Computed values

C14H8Se2 (Pbca), external pressure of 1 GPa | N12 | hole mass (harmonic mean over directions) 1.488 m_e
MgBeZn2Se4 (Ama2) | PBEsol | hole mass (harmonic mean over directions) 0.333 m_e | energy relative to the I-42m order 12.83 meV/atom
GeC (R3m) | PBEsol | hole mass (harmonic mean over directions) 0.453 m_e
Hf2Zr2SSe7 (P3m1) | r2SCAN+rVV10 | hole mass (harmonic mean over directions) 0.289 m_e
C7H4F2Se (P21/m), at 1 GPa | HLE17 (remark: doubtful) | hole mass (harmonic mean over directions) 7.491 m_e
AgH4C2N3S2 (P21/c) | rVV10 | hole mass (harmonic mean over directions) 1.228 m_e
C6H8N2O2Se (P21/c) | vdW-DF-C09 (remark: doubtful) | hole mass (harmonic mean over directions) 4.251 m_e
SrTiIrGa (F-43m) | LDA | hole mass (harmonic mean over directions) 0.394 m_e
MgZnO2 (P3m1), ε_[11-20] = +1.5%, uniaxial | r2SCAN (remark: doubtful) | hole mass (harmonic mean over directions) 0.884 m_e
NiAs-type MgTe (P63/mmc), -1% uniaxial strain along [1-100] | LDA | hole mass (harmonic mean over directions) 0.288 m_e | energy relative to the unstrained cell 0.510 meV/atom | uniaxial stress, positive in tension -0.626 GPa
Cd2TiO4 (P4322), on the lattice of Zn2TiO4 | r2SCAN | hole mass (harmonic mean over directions) 1.153 m_e
K2CdCl2Br2 (I4/mmm) | PBEsol (remark: doubtful) | hole mass (harmonic mean over directions) 1.539 m_e
Sr3GeO5 (P-43m) | AK13 (remark: doubtful) | hole mass (harmonic mean over directions) 1.751 m_e
ZrSi4C5 (R3m) | LAK | hole mass (harmonic mean over directions) 0.373 m_e
YCl3 (Pmmn) | HSE06 (remark: doubtful) | hole mass (harmonic mean over directions) 2.719 m_e
PbSnO3 (R-3), at 10 GPa | r2SCAN | hole mass (harmonic mean over directions) 1.186 m_e
Ba4SbI5 (Immm), keeping the Ba4AsI5 lattice | PBEsol | hole mass (harmonic mean over directions) 0.512 m_e
Mg2PbZnS4 (P3m1) | PBEsol+D3(BJ) (remark: doubtful) | hole mass (harmonic mean over directions) 1.549 m_e
moganite (SiO2) (C2/c), ε_[100] = -3%, uniaxial | PBEsol (remark: doubtful) | hole mass (harmonic mean over directions) 3.081 m_e
C2ClNO (P-1) | r2SCAN+D3(BJ) (remark: doubtful) | hole mass (harmonic mean over directions) 4.292 m_e
Ga5Al3As8 (R3m), ε_[11-20] = +0.5%, uniaxial | r2SCAN | hole mass (harmonic mean over directions) 0.199 m_e | energy relative to the unstrained cell 0.193 meV/atom | uniaxial stress, positive in tension 0.600 GPa
Sn3Br4I2 (P-3m1), biaxially strained by -1% in the (0001) plane | rev-vdW-DF2 | hole mass (harmonic mean over directions) 1.163 m_e | energy relative to the unstrained cell 0.694 meV/atom | mean in-plane stress, positive in tension -0.288 GPa
Mg2Sc2O5 (P63/mmc) | PBEsol | hole mass (harmonic mean over directions) 1.526 m_e | shear modulus (Hill average) 55.49 GPa | Young's modulus (Hill average) 147.8 GPa | elastic constant C11 243.4 GPa | elastic constant C12 151.3 GPa
NaYO2 (R-3m) | r2SCAN (remark: doubtful) | hole mass (harmonic mean over directions) 2.810 m_e
CsIBr (Cm) | HSE06 (remark: doubtful) | hole mass (harmonic mean over directions) 0.382 m_e
ScAlO3 (P21/m) | r2SCAN+D3(BJ) (remark: doubtful) | hole mass (harmonic mean over directions) 2.259 m_e
Bi2O2Se (I4/mmm), +2.25% shear strain between [001] and [100] | r2SCAN (remark: doubtful) | hole mass (harmonic mean over directions) 0.518 m_e; vs expt.: unstrained Bi2O2Se (I4/mmm): hole mass 2.41 m_e (single crystal, longitudinal, ARPES)
In3Ga5P6As2 (R3m) | r2SCAN | hole mass (harmonic mean over directions) 0.273 m_e
ZnSiO3 (R3c) | PBEsol+U | hole mass (harmonic mean over directions) 2.325 m_e
Ag2Bi2ZrO4Se2 (I4/mmm) | r2SCAN | hole mass (harmonic mean over directions) 0.599 m_e | median energy of the optical transitions 4.454 eV
Rb2TaNbO6 (Imm2), on the lattice of K2TaNbO6 | mBEEF (remark: doubtful) | hole mass (harmonic mean over directions) 1.508 m_e
MgZrN2 (I41/amd) | WC | hole mass (harmonic mean over directions) 0.432 m_e